Calculated properties

HSE06 hybrid DFT gives W2AlInS8 [C2/m] (C2/m order with 0% unlike pairs) a cell volume per atom of 20.1 A^3/atom. revTPSS gives monoclinic ZrVSi2O7 [C2, no. 5] (FM spin arrangement) an effective mass of electrons of 1.93 mₑ. PET-MAD-S 1.6 (machine-learned potential) gives cubic Rb2MgCaF6 [Fm-3m, no. 225] a lowest optical phonon frequency at Γ (imaginary shown as negative) of 79.28 cm^-1. r2SCAN meta-GGA gives orthorhombic TiNbMo5 [Fmm2, no. 42] (under uniaxial strain of +1% in the [010] direction, other dimensions fixed) a calculated bandgap energy of 0.00 eV. DFT (PBEsol) gives tetragonal TaMn2Ga [P4/mmm, no. 123] (+1.2% (001) biaxial strain) a near-Fermi-level density of states (DOS, window half-width ≈ 0.2 eV) of 0.703 states/eV per atom, a ⟨v_F⟩ of 2.328 10⁵ m/s, a spin polarization near E_F of -70.49 %, a highest spin magnetic moment among all atomic sites of 1.200 μB, a magnetocrystalline anisotropy K per atom (K > 0 for an easy axis) of 0.268 meV per atom and a magnetocrystalline anisotropy energy density (positive for an easy axis) of 3.264 MJ/m³. HSE06 hybrid DFT predicts that orthorhombic Rb2AgCl [Cmcm, no. 63] has a calculated bandgap energy of 0.00 eV. DFT (PBEsol) predicts that kesterite Cu2ZnSnSe4 [I-4, no. 82] (-2% uniaxial strain parallel to [100]) has a cell volume per atom of 22.6 A^3/atom. Experimentally, unstrained Cu2ZnSnSe4 (I-42m) has a volume of 22.93 Å³/atom (diffraction). HSE06 hybrid DFT predicts that ramsdellite-type TiO2 (+2% (100) biaxial strain) has a calculated smallest valence-to-conduction band gap at the same k-point of 4.179 eV, a strain energy per atom of 6.681 meV per atom and a direction-averaged in-plane stress σ_ip (positive for tension) of 4.582 GPa. Experimentally, unstrained TiO2 (anatase, I41/amd) has a smallest direct gap of 3.5 eV. r2SCAN meta-GGA gives trigonal Ti2W7 [P-3m1, no. 164] (lattice fixed to that of Hf2W7) a near-Fermi-level density of states (DOS, window half-width ≈ 0.2 eV) of 0.753 states/eV per atom. optPBE-vdW predicts that La2In2SeS5 [Cm] has a calculated smallest valence-to-conduction band gap at the same k-point of 0.407 eV. SevenNet-0 (machine-learned potential) gives tetragonal Hf5Mn4Ru [P4/mmm, no. 123] (remark: without LO-TO splitting) an ω_max(Γ) of 190 cm^-1. rSCAN gives cubic FeRu7 [Fm-3m, no. 225] a net spin moment of 0.27 μB per atom. PBEsol+SOC gives tetragonal Ag5Cu [P4/mmm, no. 123] a near-Fermi-level density of states (DOS, window half-width ≈ 0.2 eV) of 0.272 states/eV per atom. DFT (PBEsol) gives ScCr2Ge2 [I4/mmm] a near-Fermi-level density of states (DOS, window half-width ≈ 0.2 eV) of 0.501 states/eV per atom and a highest spin magnetic moment among all atomic sites of 1.879 μB. HISS gives Au5Al [Pmmn] a cell volume per atom of 17.0 A^3/atom. r2SCAN+rVV10 predicts that hexagonal SrCuSb [P6_3/mmc, no. 194] (remark: doubtful: the gap is so narrow that the bands may be crossed or inverted) has a calculated bandgap energy of 0.04 eV. SevenNet-l3i5 (machine-learned potential) predicts that KHgCl3 [Pm-3m] has a cell volume per atom of 30.5 A^3/atom. HISS predicts that Pt2Fe5Pd [Imm2] has a net spin moment of 2.08 μB per atom. optPBE-vdW predicts that orthorhombic HfSe2 [Pnma, no. 62] has a K_0 of 78 GPa. DFT-LDA predicts that monoclinic Pd5Ag [C2/m, no. 12] (+2% (001) biaxial strain) has a cell volume per atom of 14.7 A^3/atom. optB86b-vdW gives trigonal NbVS2Se2 [P-3m1, no. 164] (treated as non-magnetic) (remark: doubtful: it includes the strain energy of another functional's geometry) a relative energy vs. FM start of 5.36 meV per V atom. r2SCAN+D4 gives zinc-blende CdS [F-43m] (+0.75% shear strain between [110] and [001]) an effective mass of electrons of 0.15 mₑ. Experiment gives unstrained CdS (hexagonal, P63mc) an electron mass of 0.21 m_e. PET-OMat-S (machine-learned potential) gives trigonal CoNi2CuSn4 [P3m1, no. 156] a K_0 of 103 GPa. DFT (PBEsol) gives trigonal FePtPd2 [P3m1, no. 156] (noncoplanar tetrahedral spin state) a calculated bandgap energy of 0.00 eV.